DFT results

r2SCAN run on tetragonal BaSbO₃ in I4/m finished: net magnetic moment = 0.00 μB/atom
HSE06 with independent particles, at long wavelengths run on inverse trirutile Cr₂WO₆ in P4₂/mnm, wavelength: 193 finished: long-wave refractive index by independent particles on HSE06's bands = 2.31, long-wave birefringence by independent particles on HSE06's bands = 0.123
r2SCAN run on cubic Li₂CuBi in F4̄3m finished: net magnetic moment = 0.00 μB/atom
r2SCAN run on PdSi2 in Fm-3m finished: volume = 16.0 Å³/atom
r2SCAN run on Sr4TlPb3 in Im-3m finished: formation energy = -0.62 eV/atom
r2SCAN run on hexagonal Li₂Ti₃Sb₃ in P6₃/mcm finished: formation energy = -0.51 eV/atom
r2SCAN run on CrTiO2N in Cc finished: mean linear thermal expansion at 300 K in the full quasi-harmonic approximation by r2SCAN = 5.4 10⁻⁶/K, share of the positive part of the expansion at 300 K that modes with a negative Grüneisen parameter cancel, by r2SCAN = 0.00 %, ratio of the lattice thermal conductivity to the linear expansion at 300 K in r2SCAN = 3.67 MW/m
HSE06+D3 run on BiScTe3 in Pnma finished: volume = 30.7 Å³/atom
r2SCAN run on tetragonal VMoO₅ in P4/n finished: net magnetic moment = 0.00 μB/atom
Boltzmann equation in PET-MAD, on a structure that the potential relaxed and DFT didn't run on trigonal GaB₄N₅ in P3, temperature: 300, grain: 20 finished: mean lattice thermal conductivity in grains of 20 nm at 300 K by the Boltzmann equation in a learned potential = 9.92 W/(m K)
r2SCAN run on NaSnF3 in Pnma finished: net magnetic moment = 0.00 μB/atom
r2SCAN+rVV10 run on monoclinic Be₃H₂F₄ in C2, (111) surface plane finished: surface energy = 0.71 J/m2
r2SCAN run on orthorhombic NbVO₅ in Pnma finished: formation energy = -2.72 eV/atom
r2SCAN run on orthorhombic AgCu₂PSe₄ in Pmn2₁, (110) surface plane finished: surface energy = 0.17 J/m2
r2SCAN+rVV10 run on MgBe2Te3 in Cc finished: formation energy = -0.61 eV/atom
r2SCAN run on bcc Hg finished: shear modulus = 3 GPa, Young's modulus = 9 GPa; vs experiment: Hg (solid, R-3m): Young's modulus 27.4 GPa (83 K)
HSE06 run on monoclinic Ga₂Te₅ in C2/m finished: calculated least direct gap = 1.22 eV, calculated band gap with spin-orbit coupling = 0.79 eV; vs experiment: Ga2Te5 (I4/m): smallest direct gap 1.36 eV (film, optical absorption corrected for scattering)
r2SCAN run on monoclinic CsZr₂Ti₃NbO₁₃ in P2₁/m, (100) surface plane finished: ionization energy = 7.01 eV
DD-r2SCANH with spin-orbit coupling run on KNaNbOF5 in Pna21 finished: excess of the least direct gap over the band gap by DD-r2SCANH = 0.00 eV
r2SCAN+rVV10 with the gap of HSE06, with independent particles run on tetragonal AgBi₄Cu₃O₄S₄ in P4̄2m finished: film's extinction coefficient k at 248 nm = 1.64, film's refractive index n at 248 nm = 2.99
r2SCAN run on orthorhombic Y₂SbTe₄ in Cmcm finished: root-mean-square Fermi velocity = 11.86 10⁵ m/s, plasma frequency along a = 5.95 eV, plasma frequency along b = 0.63 eV, plasma frequency along c = 6.10 eV, difference between the highest and the lowest plasma frequency in r2SCAN = 5.47 eV
r2SCAN run on monoclinic BaMgCdBiSb in P2/m, (101) surface plane finished: surface energy = 0.47 J/m2
phonons alone in r2SCAN, at 300 K run on hexagonal TiP in P6₃/mmc, spin-orbit: if heavy finished: phonon-limited resistivity at 300 K = 27.27 μΩ cm, mean free path of electrons at 300 K in r2SCAN, with any correction for spin-orbit coupling = 8.5 nm
r2SCAN+rVV10 run on trigonal Mg₂Ga₂SeS₄ in P3̄m1 finished: density = 3.54 g/cm³, energy above competing phases = 42 meV/atom, cohesive energy = 3.91 eV/atom